Calculated properties

| compound | space group | case | theory | remark | result | experimental value |
|---|---|---|---|---|---|---|
| ikunolite (Bi4S3) | - | neutral Bi self-interstitial, 28-atom supercell, Bi-rich conditions | r2SCAN+D3(BJ)-ATM | doubtful: it includes the strain energy of another functional's geometry | defect formation energy 1.83 eV | - |
| Ni7In3 | C2/m, monoclinic | (1 0 0) slab, 13.0 Å slab | BLYP | - | density of states within about 0.2 eV of the Fermi level 1.050 states/eV per atom | - |
| Ba2Ti13O22 | Cmce | F substituting for O (site 5 of 7), 1 in 44 | LDA | doubtful: it includes the strain energy of another functional's geometry | substitution energy 0.90 eV | - |
| Ti5NbIr6 | Immm | (001) surface, 12.2 Å film | HISS | - | theoretical band gap 0.00 eV | - |
| BaScIrO6 | P312, trigonal | (11-20) slab, 5.3 Å slab | HSE06 | doubtful: this k-mesh is coarse for a metal | electron affinity 5.02 eV | - |
| LaNbO4 | P2/c, monoclinic | - | r2SCAN | - | volume 13.8 Å³ per atom | LaNbO4 (C2/c): volume = 13.95 Å³/atom (diffraction) |
| HgZnS2 | Cm | - | MACE-MPA-0 (machine-learned potential) | without LO-TO splitting | top optical phonon 293 cm⁻¹ | - |
| CoAg2Cu2 | Fmmm | - | PBEsol | - | lattice constant a 3.846 Å; lattice constant b 3.848 Å; lattice constant c 17.98 Å; density 10.03 g/cm³; mean distance to the nearest neighbour 2.550 Å; mean distance from Ag to its 12 nearest neighbours 2.772 Å | - |
| MgNiSi | Pnma, orthorhombic | (1 1 0) slab, 10.1 Å slab | r2SCAN+rVV10 | - | surface energy 1.97 J/m² | - |
| Sc2PdZn6 | C2/m, monoclinic | (1 0 0) slab, 9.0 Å slab | HSE06 | doubtful: it includes the strain energy of another functional's geometry | surface energy 1.10 J/m² | - |
| AgSnBi | I4mm, tetragonal | - | PBEsol | - | lattice constant a 3.359 Å; lattice constant c 12.95 Å; density 9.899 g/cm³; mean distance to the nearest neighbour 3.030 Å; shortest distance between two atoms 2.989 Å | - |
| AlBi2Se4 | Pbam | - | HSE06 | - | theoretical band gap 0.00 eV | - |